| Crystal | Symmetry | System | Functional | Theoretical lowest direct band-gap energy E_dir [eV] | measured |
|---|---|---|---|---|---|
| triclinic ordered Sb2Se0.5Te2.5 | P1, No. 1 | +1% (010) biaxial strain, out-of-plane dimension fixed | HSE06 hybrid DFT | 0.428 | - |
| BaSrZrHfO6 | Pmmm | on the lattice of BaSrZrTiO6 | DFT (PBE) | 3.632 | - |
| monoclinic InGa5P6 | Cm, No. 8 | under +2.4% shear between [100] and [001] | HSE06@PBE | 1.803 | - |
| Sr3NP | Pm-3m | - | GW (G0W0@PBE) | 1.064 | - |
| trigonal Al3P2As | P3m1, No. 156 | under +6.75% shear between [1-100] and [11-20] | PBE0 | 3.690 | - |
| cubic ordered GaP0.875As0.125 | F-43m, No. 216 | - | HSE06@PBE | 2.145 | - |
| monoclinic AgBiO2 | C2/m, No. 12 | - | DFT-LDA | 1.835 | - |
| tetragonal Ba3SnTi2O9 | P4/mmm, No. 123 | -1% equibiaxial strain in (100) | DFT (PBEsol) | 1.889 | - |
| zinc blende aluminium phosphide | - | under uniaxial strain of +1.5% in the [001] direction | DFT (PBEsol) | 3.057 | unstrained AlP (zincblende, F-43m): smallest direct gap 3.63 eV (4 K, optical) |
| orthorhombic Pb2Hg3SeTe4 | Imm2, No. 44 | under +1.2% shear between [001] and [100] | HSE06 hybrid DFT | 1.222 | - |
| monoclinic AgGaSSe | Cc, No. 9 | - | PBEsol0 | 2.340 | AgGaSSe (alloy, I-42d): band gap 2.33 eV (nanostructure, UV-vis absorption edge extrapolation) |
| CdHgBr2I2 | P-4m2 | +1% uniaxial strain along [110], other dimensions held | B3LYP | 2.449 | - |
| ZnGa2Se4 | - | sheet | HSE06 hybrid DFT | 1.715 | - |
| trigonal ordered CdS0.5Se0.5 | P3m1, No. 156 | -2.4% equibiaxial strain in (0001) | PBE0 | 2.035 | - |
| hexagonal ordered In0.5Ga0.5S | P63mc, No. 186 | keeping the InGaSe2 lattice | PBE+D3(BJ) | 0.554 | - |
| rhombohedral NaInSe2 | R-3m, No. 166 | under uniaxial strain of +2.4% in the [1-100] direction | HSE06@PBE | 1.965 | - |